First-principles data

We ran r2SCAN meta-GGA on szomolnokite (FeSO₄·H₂O) (No. 15) and found that its binding energy per atom relative to free atoms is 4.30 eV per atom.

In experiments on SrTiO3 (Pm-3m), the highest zone-centre phonon is 544 cm⁻¹ (cubic perovskite, single crystal, 300 K, infrared ellipsometry). When cubic strontium titanium oxide (No. 221) is calculated with PET-MAD, harmonic, on a structure that the potential relaxed and DFT didn't (remark: without LO-TO splitting), the top zone-centre optical mode is 522 cm-1.

Experimentally, MgFe2O4 (P4122) has a volume of 9.98 Å³/atom (diffraction). When inverse spinel magnesium ferrite (No. 74) is calculated with optB86b-vdW, the volume is 10.3 Å3/atom.

When CuCd(SeO₃)₂ (No. 14) is calculated with BLYP (remark: it relaxed far from the starting structure; in its own antiferromagnetic order), the net magnetic moment μ is 0.00 μB/atom.

In the lab, Cu2CdSiS4 (Pmn21) shows a volume of 19.24 Å³/atom (diffraction). We ran DFT (PBE) on Cu2CdSiS4 (Pmn21) and found that its volume is 19.6 Å3/atom.

When Rb2CO3 (P21/c) is measured, the formation enthalpy is -269.6 kcal/mol (298 K). When Rb₂CO₃ (rubidium carbonate) (No. 14) is calculated with revPBE (remark: it relaxed far from the starting structure), the formation energy is -1.64 eV per atom.

Experiment gives Sm2O3 (C2/m) a volume of 14.97 Å³/atom (diffraction). We ran rVV10 on B-type samarium(III) oxide and found that its volume is 15.4 Å3/atom.

When tetragonal BaO2 (I4/mmm) is calculated with DFT (PBEsol), the high-frequency dielectric constant ε_∞ is 3.67.